Simulation summary

| Compound | Space group | System | experiment | Theory | Remark | Result |
|---|---|---|---|---|---|---|
| Ta2O5 | Pmmn | +3% biaxial strain in the (001) plane | unstrained Ta2O5 (phase not stated): density = 7.93 g/cm³ (298 K) | r2SCAN | - | lattice constant a 3.951 Å; lattice constant b 13.39 Å; lattice constant c 3.845 Å; density 7.211 g/cm³; mean distance to the nearest neighbour 1.962 Å; shortest distance from O to its first shell of neighbours 1.924 Å |
| tetragonal ordered Hf1.5Zr0.5Rh | P4/mmm | - | - | PBEsol | - | elastic constant C33 192.2 GPa; elastic constant C44 66.45 GPa; Drude plasma energy (mean over directions) 4.224 eV; Drude plasma energy (in the basal plane) 4.695 eV; Drude plasma energy (along c) 3.074 eV; resistivity times mean free path, ρλ (mean over directions) 12.14 10⁻¹⁶ Ω m² |
| cubic HgLaScCd | F-43m | - | - | r2SCAN | without LO-TO splitting | top optical phonon 139 cm⁻¹ |
| Co2Si | P63/mmc | - | - | LDA | - | density of states within about 0.2 eV of the Fermi level 0.876 states/eV per atom |
| GaIn4N5 | I-4m2 | - | Ga0.2In0.8N (alloy, P63mc): band gap = 0.98 eV (film, 10 K, photoluminescence) | HSE06 | - | calculated smallest direct gap 0.793 eV; hole mass (harmonic mean over directions) 0.196 m_e |
| orthorhombic ordered Mg0.25Cd0.5Zn0.25Te | Pmm2 | - | - | r2SCAN+D3(BJ) | - | energy of formation -0.64 eV per atom |
| triclinic MgGaAlSeSTe2 | P1 | ε_biax = +1.5% in the (010) plane, all other strains zero | - | PBEsol | - | lowest optical phonon at the zone centre (negative if imaginary) 63.49 cm⁻¹; mean electronic relative permittivity 6.981; long-wavelength refractive index (mean over directions) 2.642 |
| InSb-IV | Cmcm | uniaxially strained by -1.2% along [100] | unstrained InSb (zincblende, F-43m): highest zone-centre phonon = 179.6 cm⁻¹ (300 K, polarized micro-Raman) | PET-OMat-S (machine-learned potential) | without LO-TO splitting | top optical phonon 139 cm⁻¹ |
| triclinic Ti5Mo | P-1 | - | - | SevenNet-l3i5 (machine-learned potential) | without LO-TO splitting | top optical phonon 205 cm⁻¹ |
| cubic TiNiIrAl | F-43m | pressurized to 8 GPa | - | PBEsol | - | density of states within about 0.2 eV of the Fermi level 0.702 states/eV per atom; mean Fermi velocity 3.478 10⁵ m/s |
| hexagonal LiRu | P-6m2 | - | - | RPA@r2SCAN | doubtful: it includes the strain energy of another functional's geometry | energy of formation 0.24 eV per atom |
| trigonal CoIn2SnBi | P3m1 | - | - | HSE06 | - | density of states within about 0.2 eV of the Fermi level 0.448 states/eV per atom |